Simulation summary

When Al2B4SbAs5 (Cm) is calculated with DFT (PBEsol), the cell volume per atom is 17.1 Å³ per atom.
We ran PET-OMat-S (machine-learned potential) on Cr9Ir (C2/m) and found that its cell volume per atom is 11.9 Å³ per atom.
We ran DFT (PBEsol) on Ag2ZnGeS2Se2 (Fmm2) and found that its cell volume per atom is 22.5 Å³ per atom.
We ran PET-OMAD-S (machine-learned potential) on Ga6AsSb5 (R3) and found that its cell volume per atom is 27.4 Å³ per atom.
When GaAl4BP6 (Cm) (+1% axial strain in the [010] direction) is calculated with DFT (r2SCAN), the cell volume per atom is 19.0 Å³ per atom.
Measurements on C12H32N2O9 (C2) find a volume of 8.25 Å³/atom (120 K, diffraction). We ran SevenNet-0+D3(BJ) (machine-learned potential) on C12H32N2O9 (C2) and found that its cell volume per atom is 7.7 Å³ per atom.
We ran DFT (r2SCAN) on ordered Cd0.6Hg0.4S0.6Te0.4 (I-4m2) and found that its cell volume per atom is 29.3 Å³ per atom.
We ran LAK on In2B3N5 (I-4m2) (at p = 8 GPa) and found that its cell volume per atom is 9.0 Å³ per atom.